MoWIrPt₅ (Cm, No. 8), superlattice period 2 + 2 by DFT-PBEsol → calculated VBM–CBM gap 0.00 eV
Bi2Se2ICl (P3m1), 1 + 1 superlattice by DFT (LDA) → calculated VBM–CBM gap 0.93 eV
Sn$_{2}$Pd$_{3}$Ni$_{3}$ (P2$_{1}$/m), (2+2) SL by DFT-PBEsol → average DOS within approximately ±0.4 eV of the Fermi level 0.687 states/eV per atom
AlScTe$_{3}$ (Pmm2), (2+2) SL by hybrid DFT (HSE06) → formation energy -0.83 eV/atom
Al$_{4}$Co$_{2}$Mn (P4/mmm) by DFT-PBEsol (remark: not the ground state) → average DOS within approximately ±0.4 eV of the Fermi level 0.644 states/eV per atom, near-E$_{F}$ spin polarization -36.18 %, largest local spin magnetic moment μ$_{spin}$ 1.558 Bohr magnetons, magneto-crystalline anisotropy energy per atom (positive values indicate an easy axis) 0.023 meV atom⁻¹, MCA energy density (+ easy axis, − easy plane) 0.283 MJ/m³, orbital moment m$_{orb}$ of the most strongly magnetic element 0.036 Bohr magnetons
TaAg (Cmme) by SCAN → average DOS within approximately ±0.4 eV of the Fermi level 0.667 states/eV per atom
PtIr$_{3}$Ba$_{2}$ (R$\bar{3}$m) by SevenNet-0 (machine-learned potential) → bulk modulus K 130 GPa
Pd$_{2}$Zr$_{2}$Gd (I4/mmm) by PBEsol+SOC → magnetic moment 1.45 μB/atom
Co$_{2}$PtIr$_{3}$ (P3m1) by hybrid DFT (HSE06) → average DOS within approximately ±0.4 eV of the Fermi level 0.612 states/eV per atom
beta-MoZnO$_{4}$ by DFT (r2SCAN) → average distance between Zn and its 6 nearest neighbours 2.108 Å
HgGeBiSb (I212121), 1 + 1 superlattice by OFR2 → average DOS within approximately ±0.4 eV of the Fermi level 0.174 states/eV per atom
Al$_{2}$MgSe$_{4}$ (I$\bar{4}$) by DFT-PBEsol → directionally averaged hole effective mass (harmonic mean) 0.994 m_0, G$_{Hill}$ 18.85 GPa, Hill Young's modulus E$_{H}$ 48.12 GPa, elastic stiffness c11 51.89 GPa, elastic stiffness c12 22.65 GPa, elastic stiffness c13 31.19 GPa
TaWN (P4/nmm) by DFT (r2SCAN) → average DOS within approximately ±0.4 eV of the Fermi level 0.255 states/eV per atom
GaAlFe$_{2}$Cr$_{4}$ (Pmmm), (1+1) SL by DFT-PBEsol → average DOS within approximately ±0.4 eV of the Fermi level 0.823 states/eV per atom
Y$_{3}$MgC (Pm$\bar{3}$m) by N12 (remark: doubtful: it includes the strain energy of another functional's geometry) → formation energy -0.15 eV/atom
ZrTiMn2Co2 (P-4m2), 2 + 2 superlattice by DFT-PBEsol → magnetic moment 0.37 μB/atom
Fe$_{7}$ZrHf (Cm), (1+1) SL by PET-OMat-S (machine-learned potential) → G$_{Hill}$ 49.29 GPa, Hill Young's modulus E$_{H}$ 133.3 GPa, maximum zone-centre phonon frequency ω$_{max}$ of the modelled cell 356.4 cm-1, Poisson's ratio ν$_{H}$ in the Hill approximation 0.352, longitudinal wave velocity of the polycrystalline aggregate 4.883 km s⁻¹, transverse sound velocity v$_{t}$ of the polycrystalline aggregate 2.332 km s⁻¹
chalcopyrite GaCuS$_{2}$ by PET-OMAD-S (machine-learned potential) → average volume per atom 18.3 A^3/atom [expt.: volume 18.75 Å³/atom (diffraction)]
CdTeSe$_{2}$ (C2/m) by v2-sregTM → average DOS within approximately ±0.4 eV of the Fermi level 0.141 states/eV per atom
Ni$_{4}$Co$_{3}$Mo (I4/mmm) by PET-OMat-S (machine-learned potential) → bulk modulus K 211 GPa
Co$_{2}$IrNb (Ama2) by DFT (r2SCAN) → average DOS within approximately ±0.4 eV of the Fermi level 0.818 states/eV per atom, near-E$_{F}$ spin polarization -54.98 %, largest local spin magnetic moment μ$_{spin}$ 1.329 Bohr magnetons
Sn$_{4}$S$_{2}$Se$_{5}$Te (P3m1) by SCAN → average DOS within approximately ±0.4 eV of the Fermi level 0.144 states/eV per atom
CoMn$_{3}$ (Pmmn) by MEAM (force field) → G$_{Hill}$ 41.26 GPa, Hill Young's modulus E$_{H}$ 113.7 GPa, Poisson's ratio ν$_{H}$ in the Hill approximation 0.378, longitudinal wave velocity of the polycrystalline aggregate 5.184 km s⁻¹, transverse sound velocity v$_{t}$ of the polycrystalline aggregate 2.296 km s⁻¹, elastic Debye temperature θ$_{D}$ 338.2 K
RhTa$_{6}$Sb (P$\bar{4}$m2), (2+2) SL by MACE-MPA-0 (machine-learned potential) → G$_{Hill}$ 76.63 GPa, Hill Young's modulus E$_{H}$ 208.9 GPa, Poisson's ratio ν$_{H}$ in the Hill approximation 0.363, longitudinal wave velocity of the polycrystalline aggregate 4.816 km s⁻¹, transverse sound velocity v$_{t}$ of the polycrystalline aggregate 2.234 km s⁻¹, elastic Debye temperature θ$_{D}$ 287.4 K